Simulation summary

As measured, Ni2Si (Pnma) has a formation enthalpy of -132 kJ/mol (anti-PbCl2 type, low-temperature form, 298 K).
Q: What does revTPSS give for orthorhombic Ni₂Si?
A: The formation energy from the elements is -0.63 eV per atom.

Task: estimate the BLYP result for tetragonal Cr5 Ge3 [I4/mcm].
Answer: formation energy from the elements 0.18 eV per atom

Q: What does rev-vdW-DF2 give for Ba3Bi2TeO9 [P-3c1]?
A: The formation energy from the elements is -2.08 eV per atom.

Q: What does r2SCAN+rVV10, corrected for spin-orbit coupling give for cubic Os1 Te2 [Pa-3]?
A: The formation energy from the elements is -0.13 eV per atom.

In experiments on ThS2 (Pnma), the formation enthalpy is -626.3 kJ/mol (298 K).
Q: What does LAK give for cotunnite-type ThS₂?
A: The formation energy from the elements is -2.34 eV per atom.

Task: estimate the optB88-vdW result for scheelite-type LiGdF₄.
Answer: formation energy from the elements -3.94 eV per atom

In experiments on CrB (Cmcm), the formation enthalpy is -75.3 kJ/mol (298.15 K).
Task: estimate the AM05 result for orthorhombic CrB.
Answer: formation energy from the elements -0.60 eV per atom

As measured, BP (F-43m) has a formation enthalpy of -29 kcal/mol (cubic, 295 K, from violet phosphorus).
Q: What does DFT (PBEsol) give for zinc-blende BP?
A: The formation energy from the elements is -0.44 eV per atom.

Task: estimate the revTPSS result for tetragonal Ge2 Na2 Se6 Zn1 [I4/mcm].
Answer: formation energy from the elements -0.66 eV per atom

In the lab, H1 K1 O1 (P21/m) shows a formation enthalpy of -424.8 kJ/mol (298 K).
Q: What does r2SCAN0 give for monoclinic H1 K1 O1 [P2₁/c]?
A: The formation energy from the elements is -1.44 eV per atom.

Q: What does r2SCAN+D3 give for tetragonal Mn3 O8 Ta2 [I4₁/a] (remark: D3 may have made this false)?
A: The formation energy from the elements is -2.62 eV per atom.

In experiments on Tl2O (R-3m), the formation enthalpy is -43.18 kcal/mol (298 K).
Task: estimate the revPBE+D3 result for Tl2O [R-3m].
Answer: formation energy from the elements -0.55 eV per atom

Task: estimate the DFT (PBEsol) result for hexagonal As2 In2 Sr1 [P6₃/mmc].
Answer: formation energy from the elements -0.61 eV per atom

Task: estimate the HSE06+D3 result for orthorhombic Eu3 S9 Sb4 [Pnma].
Answer: formation energy from the elements -1.15 eV per atom

Experiment gives H3 In1 O3 (cubic, Im-3) a formation enthalpy of -916 kJ/mol.
Task: estimate the DFT (r2SCAN) result for rhombohedral H3 In1 O3 [R-3].
Answer: formation energy from the elements -1.37 eV per atom

As measured, CrSi2 (P6222) has a formation enthalpy of -100.5 kJ/mol (hexagonal, 298 K).
Task: estimate the AM05 result for C40 CrSi₂.
Answer: formation energy from the elements -0.53 eV per atom

In experiments on CaBr2 (Pnnm), the formation enthalpy is -683.8 kJ/mol (298.15 K).
Q: What does vdW-DF2 give for CaCl2-type CaBr₂?
A: The formation energy from the elements is -2.20 eV per atom.

Experiment gives SnS (Pnma) a formation enthalpy of -100 kJ/mol (298 K).
Q: What does r2SCAN+rVV10, corrected for spin-orbit coupling give for alpha-SnS [Pnma]?
A: The formation energy from the elements is -0.51 eV per atom.

Q: What does PET-MAD (a learned potential that was trained on r2SCAN), at its own relaxed structure and not DFT's give for half-Heusler TiPtSn [F-43m]?
A: The formation energy from the elements is -0.93 eV per atom.

Measurements on Al3 Pt2 (P-3m1) find a formation enthalpy of -475 kJ/mol (quoted from the de Boer and Pretorius compilations).
Q: What does rVV10 give for trigonal Al3 Pt2 [P-3m1]?
A: The formation energy from the elements is -0.93 eV per atom.

Task: estimate the vdW-DF-cx result for Er₂CdS₄ spinel.
Answer: formation energy from the elements -1.73 eV per atom

Q: What does vdW-DF3-opt2 give for L12 TiRh₃?
A: The formation energy from the elements is -0.64 eV per atom.

Task: estimate the rVV10 result for cubic Al1 Au2 Hf1 [Fm-3m].
Answer: formation energy from the elements -0.46 eV per atom

Q: What does vdW-DF3-opt2 give for ThCr2Si2-type BaPd₂As₂?
A: The formation energy from the elements is -0.78 eV per atom.

When SiSe2 (Ibam) is measured, the formation enthalpy is -180 kJ/mol (298 K, thermochemical tables).
Task: estimate the hybrid DFT (HSE06) result for orthorhombic SiSe₂.
Answer: formation energy from the elements -0.54 eV per atom

When La1 Pt1 (Cmcm) is measured, the formation enthalpy is -199 kJ/mol (298 K, high temperature calorimetry).
Task: estimate the MS2 result for orthorhombic La1 Pt1 [Cmcm].
Answer: formation energy from the elements -1.08 eV per atom

When O2 Sr1 (I4/mmm) is measured, the formation enthalpy is -156.4 kcal/mol (single crystal, 298 K).
Q: What does RPBE give for tetragonal O2 Sr1 [I4/mmm]?
A: The formation energy from the elements is -1.70 eV per atom.

Experiment gives Cl1 Cr1 O1 (Pmmn) a formation enthalpy of -566.47 kJ/mol, or -1.957 eV/atom (298 K).
Task: estimate the DFT (PBEsol) result for orthorhombic Cl1 Cr1 O1 [Pmmn].
Answer: formation energy from the elements -1.61 eV per atom

Task: estimate the optB86b-vdW result for rhombohedral Mn1 P1 Se3 [R-3].
Answer: formation energy from the elements -0.24 eV per atom

In experiments on Cu3 Sb1 Se4 (I-42m), the formation enthalpy is -178.6 kJ/mol (powder, 298 K, EMF).
Q: What does r2SCAN+D3 give for tetragonal Cu3 Sb1 Se4 [I-42m]?
A: The formation energy from the elements is -0.20 eV per atom.

Q: What does revTPSS give for YAB (YAl3(BO3)4) [R32]?
A: The formation energy from the elements is -2.86 eV per atom.

Measurements on Cu3Sn (phase not stated) find a formation enthalpy of -30.1 kJ/mol.
Task: estimate the rev-vdW-DF2 result for epsilon-Cu3Sn [Cmcm].
Answer: formation energy from the elements 0.00 eV per atom